| Formula | Space group | Method | Result | measured |
|---|---|---|---|---|
| perovskite rubidium trifluoromanganate | Pm-3m | revPBE+D3 | ε(0) 10.0 | static permittivity = 9.02 (300 K, from infrared reflection analysis, infrared reflectivity) |
| SrCu2O2 (strontium copper oxide) | I41/amd | revTPSS | atomic volume 14.4 A^3/atom | - |
| calcium diiodide | P-3m1 | HSE | calculated energy gap 5.02 eV | band gap = 6.0 eV |
| Tl2Cu2SnS4 | Ibam | r2SCAN+rVV10 | cell parameter a 5.266 angstrom; lattice parameter b 11.350 angstrom; unit-cell parameter c 13.476 angstrom | a = 5.379, b = 11.268, c = 13.413 Å (175 K, diffraction, on the paper's own axes) |
| hexagonal rhenium diboride | - | r2SCAN+rVV10 | cell parameter a 2.898 angstrom; unit-cell parameter c 7.456 angstrom | a = 2.9, c = 7.476 Å (powder X-ray diffraction) |
| rutile ruthenia | - | PBE+D3 | local spin moment on Ru 0.00 μ_B | - |
| alpha-GeTe | R3m | AM05 | atomic volume 26.4 A^3/atom | GeTe (Fm-3m): volume = 27.16 Å³/atom (diffraction) |
| Ru2TiSi | Fm-3m | optB88-vdW | cell parameter a 6.000 angstrom | a = 5.96 Å (L2_1, powder, XRD Rietveld refinement) |